Calculations on PbCd$_4$S$_5$ [R3m] with PET-MAD-S 1.6 (machine-learned potential) yield a cell volume per atom of 27 Å^3/atom.

With PBEsol, we obtain for Ru6CoCu [Pm-3] a cell volume per atom of 13 Å^3/atom.

With optPBE-vdW, we obtain for ZnPbTe$_2$ [I$\bar{4}$2d] a hole conductivity effective mass (directional harmonic mean) of 0.662 m_0.

Calculations on ScP (scandium monophosphide) [P6$_3$/mmc] with LDA (remark: doubtful: it includes the strain energy of another functional's geometry) yield a ΔE$_f$ of -1.4 eV per atom. When ScP (Fm-3m) is measured, the formation enthalpy is -343 kJ/mol, or -1.78 eV/atom (298 K, Knudsen effusion at 1767-2209 K).

Calculations on Al$_4$NAs$_3$ [Pmm2] with PBEsol yield a ΔE$_f$ of -0.5 eV per atom.

With r2SCAN, we obtain for GaPd$_2$Zr [Fm$\bar{3}$m] a ΔE$_f$ of -0.8 eV per atom.

With r2SCAN, we obtain for Cd$_2$InFe$_3$ [P4/mmm] a softest optical mode frequency at q = 0 (negative if unstable) of 41.63 cm⁻¹.

Calculations on PtIrSr$_2$ [R3m] with optB86b-vdW yield a N(E) within ~0.2 eV of E$_F$ of 0.852 states/eV per atom and a Fermi velocity averaged over the Fermi surface of 2.854 10⁵ m/s.

Calculations on PbTi$_3$O [Pm$\bar{3}$m] with SevenNet-0 (machine-learned potential) yield a bulk elastic modulus of 186 GPa.

With r2SCAN, we obtain for SnMnPAs [I2$_1$2$_1$2$_1$] (remark: not the ground state; doubtful: it includes the strain energy of another functional's geometry) a ΔE$_f$ of -0.1 eV per atom.

With r2SCAN+rVV10, we obtain for carbon dioxide-III [Cmce] (at 4 GPa) a cell volume per atom of 11 Å^3/atom. Measurements on CO2 (Pa-3) at ambient pressure find a volume of 14.82 Å³/atom (150 K, diffraction).

Calculations on CTe2 [Cmce] (at 4 GPa) with r2SCAN+D3(BJ) yield a cell volume per atom of 25 Å^3/atom.

Calculations on Pt$_4$Pd$_2$Ge$_3$ [Amm2] (+2% uniaxial strain along [010]) with LDA yield a computed bandgap of 0.0 eV.

Calculations on C$_6$H$_8$O$_4$ [P$\bar{1}$] with LDA yield a hole conductivity effective mass (directional harmonic mean) of 3.746 m_0.

Calculations on Tl$_2$SbBi [P$\bar{4}$m2] with SCAN+rVV10 yield a N(E) within ~0.4 eV of E$_F$ of 0.205 states/eV per atom.

With SOGGA, we obtain for Pt$_3$HfSi$_4$ [Pm] a N(E) within ~0.2 eV of E$_F$ of 0.346 states/eV per atom.